Simulation summary

At the DFT-HSE06 level, Au3Na2KP2 (space group R-3m) shows an average volume per atom of 23.8 A^3/atom.
According to DFT-HSE06, V2TaN3 (space group P4/mmm) has an average volume per atom of 10.8 A^3/atom.
According to DFT-PBEsol, silver indium telluride (space group R3m) has an average volume per atom of 33.1 A^3/atom. In experiments on AgInTe2 (I-42d), the volume is 33.02 Å³/atom (diffraction).
At the optPBE-vdW level, Sc4GeSe2S (space group P2/m) shows an average volume per atom of 20.3 A^3/atom.
According to MACE-MPA-0 (machine-learned potential), CuRh2Mo (space group I4/mmm) has an average volume per atom of 13.9 A^3/atom.
At the OFR2 level, Ag3Rb3Sb2 (space group R-3m) shows an average volume per atom of 32.6 A^3/atom.
At the MS-PBEl level, Ca2BaP2 (space group P-3m1) (+1.5% uniaxial strain along [11-20]) shows an average volume per atom of 31.9 A^3/atom.
At the DFT-PBEsol level, alpha-cadmium sulfate shows an average volume per atom of 12.3 A^3/atom. Experiment gives it a volume of 12.12 Å³/atom (diffraction).
According to SevenNet-l3i5 (machine-learned potential), Mg3BAsO3 (space group P63/mmc) has an average volume per atom of 14.2 A^3/atom.
According to r2SCAN+rVV10, K2HgSnSe4 (space group I-42m) (-1.5% biaxial strain in the (001) plane) has an average volume per atom of 27.5 A^3/atom. Experimentally, unstrained K2HgSnSe4 (I-42m) has a volume of 28.27 Å³/atom (diffraction).
At the GAM level, AlGa2Pd2 (space group P-3m1) shows an average volume per atom of 16.9 A^3/atom.
At the DFT-r2SCAN level, rhombohedral nickel carbide shows an average volume per atom of 9.6 A^3/atom.